Task: estimate the HSE06 result for LuGaH$_{4}$F$_{2}$ (space group #139) (remark: doubtful).
Answer: hole conductivity effective mass (directional harmonic mean) 0.496 m0

Q: What does PBEsol give for Fe3Cu2 (space group R-3m) (remark: not the ground state)?
A: The cell volume per atom is 10.7 Å³ per atom.

Task: estimate the r2SCAN+D3(BJ) result for Pd3TeSSe4 (space group P3m1) (biaxial ε∥ = +1.5%, (0001) plane).
Answer: mean density of states in a window of roughly ±0.2 eV centred on E$_{F}$ 0.419 states/eV per atom, strain-induced change in total energy 4.027 meV per atom and average in-plane normal stress (+ tensile, − compressive) 2.156 GPa

Task: estimate the PBEsol result for IrSn2 (space group Fm-3m) (+0.8% biaxial strain in the (001) plane).
Answer: cell volume per atom 21.4 Å³ per atom
In experiments on unstrained IrSn2 (Fm-3m), the volume is 21.22 Å³/atom (diffraction).

Q: What does PBEsol+SOC give for the Mn-Rh-Ga compound MnRh$_{2}$Ga (space group #139)?
A: The mean density of states in a window of roughly ±0.2 eV centred on E$_{F}$ is 0.652 states/eV per atom, the largest on-site spin moment is 3.424 μB and the largest absolute orbital contribution to an atom's magnetic moment is 0.033 μB.

Q: What does SOGGA give for MnCoGe (manganese cobalt germanide) (space group #194) (uniaxially strained by -2.25% along [11$\bar{2}$0], zero transverse strain)?
A: The mean density of states in a window of roughly ±0.2 eV centred on E$_{F}$ is 0.804 states/eV per atom, the degree of spin polarisation around E$_{F}$ is -13.64 % and the largest on-site spin moment is 2.401 μB.
In experiments on MnCoGe (hexagonal Ni2In-type, P63/mmc), the ordered moment is 2.4 μB (for Mn, NMR).

Task: estimate the GW (G0W0 from r2SCAN) result for palmierite-type barium orthovanadate (under biaxial strain of +2% in the (0001) plane, other dimensions fixed).
Answer: computed smallest direct gap 6.415 eV
As measured, unstrained Ba3V2O8 (R-3m) has an optical gap of 3.57 eV (powder, diffuse reflectance edge).

Task: estimate the r2SCAN result for CrCo$_{2}$PdN (chromium cobalt palladium nitride) (space group #123) (+0.8% strain applied along the [001] axis).
Answer: mean density of states in a window of roughly ±0.2 eV centred on E$_{F}$ 0.744 states/eV per atom, degree of spin polarisation around E$_{F}$ -11.92 % and largest on-site spin moment 2.849 μB

Q: What does LAK give for TiTaRu$_{2}$Si$_{4}$ (titanium tantalum ruthenium silicide) (space group #99)?
A: The computed band gap E$_{g}$ is 0.00 eV.

Task: estimate the OFR2 result for Y$_{2}$Cu$_{2}$Te (yttrium copper telluride) (space group #187).
Answer: cell volume per atom 22.6 Å³ per atom

Task: estimate the PET-OMat-S (machine-learned potential) result for CsB$_{3}$S$_{5}$ (space group #1) (remark: without LO-TO splitting).
Answer: maximum zone-center phonon frequency (no LO-TO splitting) 942 cm⁻¹

Q: What does PET-OMat-S (machine-learned potential) give for RbMnBiCl$_{6}$ (rubidium manganese bismuth chloride) (space group #149)?
A: The ΔH$_{f}$ is -1.47 eV per atom.

Q: What does mTASK give for Pb2CdHgSe4 (space group I-42m)?
A: The electron effective mass is 0.33 m0.

Task: estimate the HSE06+D3 result for C16H11BrO (space group P21/c).
Answer: computed band gap E$_{g}$ 2.70 eV

Q: What does HSE06 give for Nb4Mn2Ir4NiPtAl4 (space group I-42m)?
A: The computed band gap E$_{g}$ is 0.00 eV.

Task: estimate the TM result for Hf2Pt2Co2ZnGa (space group P-4m2) (+1.5% uniaxial strain along [110]).
Answer: computed band gap E$_{g}$ 0.00 eV

Task: estimate the BLYP result for InGaNAs (space group #25).
Answer: mean density of states in a window of roughly ±0.4 eV centred on E$_{F}$ 0.073 states/eV per atom

Task: estimate the HSE06 result for the Be-Ti-Ir-Al compound BeTiIrAl (space group #216).
Answer: cell volume per atom 13.1 Å³ per atom

Task: estimate the PBEsol+DMFT result for Zr$_{2}$TiVS$_{8}$ (zirconium titanium vanadium sulfide) (space group #164) (external pressure of 4 GPa).
Answer: largest long-lived d-shell local moment in the paramagnetic state 0.888 μB, max. d-shell μ$_{inst}$ 1.910 μB and ratio of the quasiparticle effective mass to the band mass 1.797

Q: What does MACE-MPA-0 (machine-learned potential) give for Cu$_{2}$CaGeTe$_{4}$ (space group #5)?
A: The configurational energy (I$\bar{4}$2m ordering taken as zero) is 46.48 meV per atom.

Q: What does r2SCAN give for CsBrF2 (space group R-3m)?
A: The density ρ is 3.363 g/cc, the ⟨d$_{NN}$⟩ is 2.235 Å, the unit-cell edge length a is 4.967 Å, the lattice parameter c is 17.39 Å and the avg. NN distance at the Br site (2 neighbors) is 1.976 Å.

Task: estimate the MACE-MPA-0 (machine-learned potential) result for AlGa$_{2}$NAs$_{2}$ (space group #44) (remark: doubtful: it relaxed to a cell whose proportions differ from the given one's by over 8%).
Answer: Debye temperature (elastic) 318.7 K

Q: What does PET-OMat-S (machine-learned potential) give for the La-Sc-Ag compound La$_{2}$ScAg (space group #139)?
A: The cell volume per atom is 28.9 Å³ per atom.

Q: What does LDA give for Be$_{2}$BO$_{3}$H (space group #167) (ε$_{biax}$ = +3% in the (0001) plane)?
A: The hole conductivity effective mass (directional harmonic mean) is 1.465 m0.

Task: estimate the rVV10 result for C$_{4}$H$_{12}$Br$_{4}$FeP (space group #216) (ε$_{biax}$ = -1% in the (001) plane).
Answer: total magnetic moment per atom 0.23 μB/atom

Q: What does HSE06 give for BaHOBr (space group #186) (cell parameters taken from SrHOBr) (remark: doubtful)?
A: The electron effective mass is 0.78 m0.

Task: estimate the rev-vdW-DF2 result for Mo3WSe8 (space group R3m).
Answer: cell volume per atom 20.6 Å³ per atom

Q: What does MACE-MPA-0 (machine-learned potential) give for Mg$_{2}$AuAlTe$_{4}$ (magnesium gold aluminum telluride) (space group #121)?
A: The frequency of the lowest Γ-point optical mode (negative values denote imaginary frequencies) is 18.17 cm⁻¹.

Task: estimate the PBEsol result for MgPb$_{3}$TeS$_{2}$Se (space group #1) (external pressure of 1 GPa) (remark: doubtful: the gap is so narrow that the bands may be inverted).
Answer: hole conductivity effective mass (directional harmonic mean) 0.219 m0

Task: estimate the LDA result for the Ti-Ir-Ga compound TiIr$_{2}$Ga (space group #225).
Answer: cell volume per atom 14.0 Å³ per atom

Task: estimate the r2SCAN result for the Ru-Ni-Sn compound Ru$_{2}$NiSn (space group #123).
Answer: elastic constant C$_{13}$ 190.2 GPa, elastic constant C$_{33}$ 312.8 GPa, elastic constant C$_{44}$ 167.8 GPa, Poisson's ratio (Hill) 0.290, aggregate compressional wave velocity V$_{P}$ 5.852 km s⁻¹ and transverse sound velocity v$_{t}$ of the polycrystalline aggregate 3.181 km s⁻¹

Q: What does HSE06+D3 give for C$_{5}$H$_{5}$FIN (space group #11)?
A: The cell volume per atom is 13.9 Å³ per atom.